Computed values

Within PW91, Mo4FeCoB4 (space group P4/m) (+2% biaxial strain in the (110) plane) is found to have a magnetic moment of 0.20 Bohr magnetons per atom.
Mg2Ir5NiB2 (space group P4/mbm) was studied in GGA-PBE, where its volume per atom equals 12.9 A^3/atom.
CrNb3C2N2 (space group P-6m2) was studied in GGA-PBE (remark: not the ground state; without LO-TO splitting), where its highest phonon wavenumber at q = 0 (without LO–TO splitting) equals 718 cm⁻¹.
Within GGA-PBEsol, PdNi3GeSi (space group P3m1) is found to have a volume per atom of 11.8 A^3/atom.
ScAlPAs (space group Pmn2_1) (on the lattice of InAlPAs) was studied in B3LYP, where its calculated band-gap energy equals 2.70 eV.
Within r²SCAN, CoMnCSe (space group Pmn2_1) is found to have a N(E) within ~0.2 eV of EF of 0.376 states/eV per atom, a spin polarization ratio near the Fermi energy of 55.06 % and a maximum local spin moment of 2.353 μ_B.
cubic CrN was studied in GGA-PBEsol (remark: not the ground state), where its N(E) within ~0.2 eV of EF equals 1.182 states/eV per atom, its average band velocity magnitude at EF equals 2.459 10⁵ m/s, its spin polarization ratio near the Fermi energy equals 57.41 % and its maximum local spin moment equals 1.801 μ_B. In the lab, CrN (Fm-3m) shows an ordered moment of 2.4 μB (for Cr, in the orthorhombic phase below the Néel point, by neutron diffraction).
Within GGA-PBEsol, Ti3NbCo8 (space group P-4m2) is found to have a formation enthalpy of -0.31 eV/atom.
Within optB88-vdW, SnPtS2Se2 (space group P2/m) (remark: without LO-TO splitting) is found to have a highest phonon wavenumber at q = 0 (without LO–TO splitting) of 291 cm⁻¹.
Within PBE+D3(BJ), cubic LaAlO3 (space group Pm-3m) (+1.2% biaxial strain in the (111) plane) is found to have a calculated band-gap energy of 3.27 eV. Experimentally, unstrained LaAlO3 (perovskite, R-3c) has a band gap of 5.6 eV.
Ta3W2Ru5 (space group P2/m) (+1% biaxial strain in the (001) plane) was studied in GGA-PBE, where its lattice parameter a equals 7.037 Å, its lattice parameter b equals 3.031 Å, its unit-cell parameter c equals 7.471 Å, its volumetric mass density equals 14.89 g/cm3, its average nearest-neighbor distance equals 2.641 Å and its shortest Ru nearest-neighbour distance equals 2.621 Å.
ordered InP0.5As0.5 (space group Ama2) was studied in GFN1-xTB (tight binding), where its volume per atom equals 27.2 A^3/atom.
Within GGA-PBEsol, ordered Al0.5Ga0.5N (space group P3m1) is found to have a bulk modulus B0 of 195 GPa.
CuPt-ordered In2AsSb (space group R3m) (-1% biaxial strain in the (10-10) plane) was studied in CHGNet 0.3.0 (machine-learned potential), where its volume per atom equals 32.7 A^3/atom.
A sheet of Cd2SSe was studied in GGA-PBE, where its average nearest-neighbor distance equals 2.705 Å, its thickness excluding van der Waals radii equals 3.152 Å, its lattice parameter a equals 3.860 Å and its ⟨d⟩ from the Cd site to its 3 NNs equals 2.742 Å.
Within GGA-PBEsol, Sn2S3Te (space group C2) (at 0.5 GPa) is found to have a calculated minimum direct band gap of 1.032 eV.
ZrGe (space group Fm-3m) was studied in LAK, where its N(E) within ~0.2 eV of EF equals 0.221 states/eV per atom and its average band velocity magnitude at EF equals 5.078 10⁵ m/s.
Within rVV10, AlB3N2Sb2 (space group Pmm2) is found to have a volume per atom of 17.7 A^3/atom.
Within EAM (force field), FeCo2Pd (space group P4/mmm) is found to have a volume per atom of 12.4 A^3/atom.
PtTa4C4Sn (space group P3m1) was studied in r²SCAN, where its volume per atom equals 15.8 A^3/atom.
Within HSE, Ba3HfTi2O9 (space group Amm2) (+2.4% uniaxial strain along [001]) is found to have a calculated minimum direct band gap of 4.549 eV.
PdSe2O5 (space group C2/c) (-2% biaxial strain in the (010) plane) was studied in rev-vdW-DF2, where its lattice parameter a equals 11.88 Å, its lattice parameter b equals 5.732 Å, its unit-cell parameter c equals 6.943 Å, its volumetric mass density equals 5.076 g/cm3, its average nearest-neighbor distance equals 1.775 Å and its shortest Se nearest-neighbour distance equals 1.717 Å. In the lab, PdSe2O5 (C2/c) shows a = 12.198, b = 5.55, c = 7.2 Å (193 K, X-ray diffraction, on the paper's own axes).
Hf2Ti3CN4 (space group C2/m) (+3% biaxial strain in the (100) plane, other dimensions held) was studied in DFT-LDA, where its average nearest-neighbor distance equals 2.151 Å, its shortest N nearest-neighbour distance equals 2.106 Å and its first-shell N bond distance (max.) equals 2.277 Å.
In2Al4N5P (space group P3m1) (+1% biaxial strain in the (0001) plane) was studied in GGA-PBEsol, where its N(E) within ~0.4 eV of EF equals 0.041 states/eV per atom, its energy relative to the unstrained structure equals 2.091 meV per atom and its mean in-plane stress σ∥ (positive = tensile) equals 2.542 GPa.